r2SCAN+rVV10 run on hexagonal As₂Te₃ (#185) finished: heat of formation = 0.04 eV atom⁻¹; vs lab value: As2Te3 (monoclinic, C2/m): formation enthalpy -37.7 kJ/mol (298.15 K)
r2SCAN+rVV10 run on hexagonal Mg₂HgO₃ (#194) finished: volumetric mass density = 7.06 g/cm³, energy above the lowest-energy combination of other phases = 22 meV atom⁻¹, atomisation energy per atom = 4.30 eV atom⁻¹
r2SCANh run on rhombohedral MgAl₂S₄ (#166) finished: average volume per atom = 21.0 Å³/atom; vs lab value: MgAl2S4 (Pnma): volume 19.10 Å³/atom (diffraction)
r2SCAN run on tetragonal Ba₄MnFeHfTaO₁₁F (#131) finished: heat of formation = -3.07 eV atom⁻¹
r2SCAN+D4 run on rhombohedral GeSe (#166) finished: bulk elastic modulus = 30 GPa; vs lab value: GeSe (Pnma): bulk modulus 37.9 GPa
r2SCAN run on MnInGaAlO6 (P31m) finished: stabilization energy of the most stable spin configuration found, collinear or not, relative to the trial's own configuration = 20.0 meV per magnetic atom, frozen-geometry noncollinear (NCL) energy gain = 24.0 meV per magnetic atom, relative spin angle θ for the closest neighbors that are not collinear = 120 °, energy gain of noncollinear order over the lowest collinear state = 20.0 meV per magnetic atom, noncoplanar energy gain ΔE vs. the lowest collinear or coplanar spin arrangement = 0.0 meV per magnetic atom, ΔE = E(FM) − E(lowest order, noncollinear included) = 183 meV per magnetic atom
r2SCAN+rVV10 run on monoclinic GeV₂Se₅ (#6) finished: heat of formation = -0.71 eV atom⁻¹
r2SCAN run on orthorhombic AuNO₃ (#63) finished: bulk elastic modulus = 14 GPa
r2SCAN+DMFT at 600 K with a fixed double counting, paramagnetic run on cubic Ti₂MoMn (#225), double counting: fixed, bands: r2scan, kelvin: 600 finished: charge gap of the paramagnetic DMFT solution = 0.0 eV, DMFT persistent local moment = 1.34 μ_B, instantaneous local moment from dynamical mean-field theory = 2.36 μ_B
derived from diffusion Monte Carlo on cohesion (with LDA's fixed nodes) and from the RPA on formation and cohesion (on r2SCAN's orbitals) run on orthorhombic Al₂CO (#33) finished: RPA underestimation of the cohesive energy = 0.32 eV atom⁻¹
r2SCAN+U run on tetragonal SrZnNiO₃ (#123) (remark: the magnetic order is undecided) finished: magnetic moment = 0.00 μB per atom
r2SCAN run on tetragonal Co₂NiGa₄ (#139) finished: bulk elastic modulus = 154 GPa
r2SCAN run on trigonal Mg₉Tc(CN₂)₁₀ (#164) finished: average volume per atom = 10.8 Å³/atom
r2SCAN+rVV10 run on trigonal Fe₂AlSb (#164) (remark: the magnetic order is undecided) finished: magnetic moment = 1.21 μB per atom
r2SCAN+rVV10 run on orthorhombic AgNiPS₄ (#33) finished: heat of formation = -0.30 eV atom⁻¹
r2SCAN+U run on orthorhombic Cu₃GeSi₂O₉ (#51) finished: volumetric mass density = 4.37 g/cm³, energy above the lowest-energy combination of other phases = 29 meV atom⁻¹